Simulation summary

Formula; Space group; Case; Functional; Remark; Result; experiment
Mn2Pt5Zn; Pbam; -; r²SCAN; -; net magnetic moment 1.11 μB/atom; -
bixbyite indium oxide; -; (111) facet; r²SCAN; -; surface energy 1.01 J/m2; -
Li2Pd; P6/mmm; (10-10) facet; the study of adsorption in BEEF-vdW (on RPBE's structures); -; spread of the adsorption energy of H over BEEF-vdW's ensemble 0.11 eV; -
tetragonal titanium beryllide; -; (111) facet; r²SCAN; -; surface energy 2.41 J/m2; -
moncheite (platinum ditelluride); -; -; the RPA on formation and cohesion (on r2SCAN's orbitals); -; "formation energy by the RPA -0.41 eV per atom; cohesive energy by the RPA 3.75 eV per atom"; formation enthalpy -0.28 eV/atom (powder, 298.15 K, calorimetry)
RbTl2In2; I4/mmm; -; r2SCAN+rVV10; -; formation energy -0.16 eV/atom; -
In2Al4O9; P-3c1; interstitial Na; r²SCAN; with one Al atom pushed out of its site, may include the filling of a band; voltage for one added Na atom -2.87 V; -
scheelite-type thorium germanate; -; -; an optimally tuned hybrid (PBE-based); -; "tuned share of exact exchange at short range 27.4 %; spread of the Wannier function that it's tuned on 1.03 Å²"; -
CaZr3O; Cmcm; -; r²SCAN; -; volume 22.9 Å³/atom; -
ErAu2; I4/mmm; (110) facet; RPBE; -; "adsorption energy of O by RPBE 0.51 eV; adsorption energy of CO by RPBE -0.47 eV; adsorption energy of O less that of CO by RPBE 0.98 eV"; -
Y2MgIr2; Immm; neutral Y monovacancy, μ_Y at the Y-rich limit; r²SCAN; -; formation energy 3.63 eV; -
Ag2CdSnTe2Se2; P1; (010) facet; r²SCAN; -; surface energy 0.27 J/m2; -